DFT results

With rev-vdW-DF2, we obtain for hexagonal GeSnC2 (space group P-6m2) a ρ_calc of 5.111 g/cm³, a mean nearest-neighbour distance of 1.989 Å, an a-axis lattice constant of 3.445 Å and an average of the 3 shortest interatomic distances from the Sn site of 1.989 Å.

With GGA-PBEsol, we obtain for Y2PdO4 (space group I4/mmm) a ρ_calc of 6.520 g/cm³, a mean nearest-neighbour distance of 2.123 Å, an a-axis lattice constant of 3.919 Å, a length of lattice vector c of 11.55 Å and an average of the 4 shortest interatomic distances from the Pd site of 1.959 Å.

Calculations on trigonal As2YB3N6 (space group P3m1) with PBE+D3(BJ) yield a ρ_calc of 4.198 g/cm³, a mean nearest-neighbour distance of 1.779 Å, an a-axis lattice constant of 2.729 Å, a length of lattice vector c of 21.79 Å and an average of the 3 shortest interatomic distances from the Y site of 2.093 Å.

Calculations on Sr2TaSnO6 (space group P4/mmm) with r²SCAN yield a ρ_calc of 6.625 g/cm³, a mean nearest-neighbour distance of 2.183 Å, an a-axis lattice constant of 5.912 Å, a length of lattice vector c of 4.094 Å and an average of the 6 shortest interatomic distances from the Ta site of 1.993 Å.

Calculations on rhombohedral TaHfC2 (space group R-3m) with GGA-PBEsol yield a ρ_calc of 13.82 g/cm³, a mean nearest-neighbour distance of 2.245 Å, an a-axis lattice constant of 3.190 Å, a length of lattice vector c of 15.69 Å and an average of the 6 shortest interatomic distances from the Hf site of 2.286 Å. In experiments on Ta0.5Hf0.5C (alloy, rock salt, Fm-3m), the density is 13.6 g/cm³ (X-ray diffraction).

With GGA-PBEsol, we obtain for rhombohedral Nb4ZrC2N3 (space group R3m) a ρ_calc of 7.989 g/cm³, a mean nearest-neighbour distance of 2.202 Å, an a-axis lattice constant of 3.143 Å, a length of lattice vector c of 38.56 Å and an average of the 6 shortest interatomic distances from the Zr site of 2.276 Å.

With GGA-PBEsol, we obtain for tetragonal BiTh2O2I (space group P4mm) a ρ_calc of 10.47 g/cm³, a mean nearest-neighbour distance of 2.689 Å, an a-axis lattice constant of 4.151 Å, a length of lattice vector c of 7.654 Å and an average of the 13 shortest interatomic distances from the Bi site of 3.494 Å.

With GGA-PBEsol, we obtain for cubic Nb3HfN4 (space group Pm-3m) a ρ_calc of 9.961 g/cm³, a mean nearest-neighbour distance of 2.203 Å, an a-axis lattice constant of 4.406 Å and an average of the 6 shortest interatomic distances from the Nb site of 2.203 Å.

With GGA-PBE, we obtain for rhombohedral Zn3MgS4 (space group R-3m) a ρ_calc of 4.272 g/cm³, a mean nearest-neighbour distance of 2.561 Å, an a-axis lattice constant of 3.634 Å, a length of lattice vector c of 35.55 Å and an average of the 6 shortest interatomic distances from the S site of 2.568 Å.

With GGA-PBEsol, we obtain for tetragonal SnAlMn (space group P4/nmm) a ρ_calc of 6.597 g/cm³, a mean nearest-neighbour distance of 2.619 Å, an a-axis lattice constant of 4.060 Å, a length of lattice vector c of 6.127 Å and an average of the 9 shortest interatomic distances from the Sn site of 2.799 Å.

Calculations on rhombohedral Sb (space group R-3m) (started as P21/m) with PBE+D3(BJ) yield a ρ_calc of 7.050 g/cm³, a mean nearest-neighbour distance of 3.061 Å, an a-axis lattice constant of 4.321 Å, a length of lattice vector c of 5.320 Å and a minimum nearest-neighbour distance for Sb of 3.061 Å. When Sb (trigonal, R-3m) is measured, the density is 6.62 g/cm³ (293 K).

With GGA-PBE, we obtain for trigonal AuNaCl2 (space group P3m1) a ρ_calc of 4.273 g/cm³, a mean nearest-neighbour distance of 2.623 Å, an a-axis lattice constant of 4.443 Å, a length of lattice vector c of 6.611 Å and an average of the 4 shortest interatomic distances from the Au site of 2.637 Å.

With GGA-PBE, we obtain for monoclinic Al2S3 (space group C2/m) a ρ_calc of 2.603 g/cm³, a mean nearest-neighbour distance of 2.291 Å, an a-axis lattice constant of 15.46 Å, a unit-cell edge length b of 3.624 Å, a length of lattice vector c of 7.013 Å and a β angle of the conventional unit cell of 102.9 °. Measurements on Al2S3 (wurtzite) find a density of 2550 kg/m³, or 2.55 g/cm³.

Calculations on rhombohedral In2S3 (space group R-3m) with PBE+D3(BJ) yield a ρ_calc of 4.898 g/cm³, a mean nearest-neighbour distance of 2.583 Å, an a-axis lattice constant of 3.810 Å, a length of lattice vector c of 26.36 Å and an average of the 6 shortest interatomic distances from the In site of 2.674 Å. Experiment gives In2S3 (β, I41/amd) a density of 4.613 g/cm³ (single crystal).

Calculations on tetragonal Fe2GdGe2 (space group I4/mmm) with GGA-PBE yield a ρ_calc of 8.420 g/cm³, a mean nearest-neighbour distance of 2.501 Å, an a-axis lattice constant of 4.023 Å, a length of lattice vector c of 10.10 Å and an average of the 4 shortest interatomic distances from the Fe site of 2.343 Å. In the lab, it shows a = 3.989 Å (ThCr2Si2 type, powder, X-ray diffraction).

With GGA-PBEsol, we obtain for orthorhombic MoNb2 (space group Fmmm) a ρ_calc of 9.354 g/cm³, a mean nearest-neighbour distance of 2.716 Å, an a-axis lattice constant of 3.208 Å, a unit-cell edge length b of 4.628 Å, a length of lattice vector c of 13.48 Å and an average of the 8 shortest interatomic distances from the Nb site of 2.799 Å.

With GGA-PBE, we obtain for tetragonal HfBe12 (space group I4/mmm) a ρ_calc of 4.053 g/cm³, a mean nearest-neighbour distance of 2.184 Å, an a-axis lattice constant of 7.473 Å, a length of lattice vector c of 4.206 Å and an average of the 20 shortest interatomic distances from the Hf site of 2.741 Å.

Calculations on tetragonal ZrSc2BaO6 (space group P4/mmm) with r²SCAN yield a ρ_calc of 5.303 g/cm³, a mean nearest-neighbour distance of 2.146 Å, an a-axis lattice constant of 3.987 Å, a length of lattice vector c of 8.165 Å and an average of the 6 shortest interatomic distances from the Sc site of 2.030 Å.

With r²SCAN, we obtain for tetragonal InRbS2 (space group I4/mcm) a ρ_calc of 3.966 g/cm³, a mean nearest-neighbour distance of 2.726 Å, an a-axis lattice constant of 8.075 Å, a length of lattice vector c of 6.792 Å and an average of the 10 shortest interatomic distances from the Rb site of 3.458 Å.

With GGA-PBE, we obtain for rhombohedral PtBaF6 (space group R-3) a ρ_calc of 5.070 g/cm³, a mean nearest-neighbour distance of 2.046 Å, an a-axis lattice constant of 5.651 Å, a length of lattice vector c of 15.86 Å and an average of the 6 shortest interatomic distances from the Pt site of 1.959 Å.

Calculations on rhombohedral Al2In3N5 (space group R3m) with GGA-PBE yield a ρ_calc of 5.634 g/cm³, a mean nearest-neighbour distance of 2.006 Å, an a-axis lattice constant of 3.378 Å, a length of lattice vector c of 41.91 Å and an average of the 4 shortest interatomic distances from the Al site of 1.987 Å.

With GGA-PBE, we obtain for tetragonal Nb2TaC3 (space group I4/mmm) a ρ_calc of 9.904 g/cm³, a mean nearest-neighbour distance of 2.227 Å, an a-axis lattice constant of 3.168 Å, a length of lattice vector c of 13.46 Å and an average of the 6 shortest interatomic distances from the C site of 2.241 Å.

Calculations on monoclinic AlIn3B2N6 (space group Cm) with r²SCAN yield a ρ_calc of 5.922 g/cm³, a mean nearest-neighbour distance of 1.740 Å, an a-axis lattice constant of 12.05 Å, a unit-cell edge length b of 3.165 Å, a length of lattice vector c of 7.236 Å and a β angle of the conventional unit cell of 104.3 °.

Calculations on orthorhombic NbTa2TiO8 (space group Immm) with GGA-PBEsol yield a ρ_calc of 7.654 g/cm³, a mean nearest-neighbour distance of 2.009 Å, an a-axis lattice constant of 5.883 Å, a unit-cell edge length b of 6.782 Å, a length of lattice vector c of 6.858 Å and an average of the 6 shortest interatomic distances from the Ta site of 2.026 Å.

Calculations on orthorhombic MgSrH4 (space group Cmc21) with GGA-PBE yield a ρ_calc of 2.555 g/cm³, a mean nearest-neighbour distance of 2.011 Å, an a-axis lattice constant of 3.958 Å, a unit-cell edge length b of 13.57 Å, a length of lattice vector c of 5.615 Å and an average H-site bond length (first coordination sphere) of 1.959 Å. In experiments on MgSrH4 (Cmc21), a = 3.966, b = 13.685, c = 5.575 Å (295 K, neutron powder diffraction, on the paper's own axes).

Calculations on cubic Si4GeC3 (space group P-43m) (-1% biaxial strain in the (001) plane) with GGA-PBE yield a ρ_calc of 3.614 g/cm³, a mean nearest-neighbour distance of 1.995 Å, a shortest C–neighbor distance in the first coordination shell of 1.964 Å, a longest C bond length in the first coordination shell of 1.969 Å and a lattice strain perpendicular to the (001) planes of 0.724 %.

Calculations on W2Re2S3Te5 (space group Pm) with rev-vdW-DF2 yield a ρ_calc of 9.008 g/cm³, a mean nearest-neighbour distance of 2.582 Å, an a-axis lattice constant of 5.975 Å, a unit-cell edge length b of 3.328 Å, a length of lattice vector c of 13.67 Å and a β angle of the conventional unit cell of 91.72 °.

With rev-vdW-DF2, we obtain for monoclinic Ge4SSeTe2 (space group Cm) a ρ_calc of 5.402 g/cm³, a mean nearest-neighbour distance of 2.601 Å, an a-axis lattice constant of 9.030 Å, a unit-cell edge length b of 8.005 Å, a length of lattice vector c of 11.99 Å and a β angle of the conventional unit cell of 111.3 °.

Calculations on tetragonal Zr2Li4SiGeO10 (space group P-4m2) with GGA-PBEsol yield a ρ_calc of 3.893 g/cm³, a mean nearest-neighbour distance of 1.833 Å, an a-axis lattice constant of 6.847 Å, a length of lattice vector c of 4.285 Å and an average Zr-site bond length (first coordination sphere) of 1.917 Å.

With DFT-LDA, we obtain for rhombohedral GaScO3 (space group R-3) a ρ_calc of 5.252 g/cm³, a mean nearest-neighbour distance of 1.947 Å, an a-axis lattice constant of 5.108 Å, a length of lattice vector c of 13.65 Å and an average of the 6 shortest interatomic distances from the Ga site of 1.993 Å.

Calculations on rock-salt AgF with GGA-PBE yield a ρ_calc of 6.686 g/cm³, a mean nearest-neighbour distance of 2.507 Å, an a-axis lattice constant of 5.014 Å and an average of the 6 shortest interatomic distances from the Ag site of 2.507 Å. In experiments on it, the density is 7.076 g/cm³ (rock salt (B1)) and a = 4.93 Å (NaCl type).

With GGA-PBE, we obtain for orthorhombic Ti2ZrO6 (space group C222) a ρ_calc of 2.387 g/cm³, a mean nearest-neighbour distance of 1.837 Å, an a-axis lattice constant of 5.819 Å, a unit-cell edge length b of 10.41 Å, a length of lattice vector c of 6.500 Å and an average of the 4 shortest interatomic distances from the Zr site of 1.968 Å. In experiments on Ti2ZrO6 (srilankite, Pbcn), the density is 4.77 g/cm³.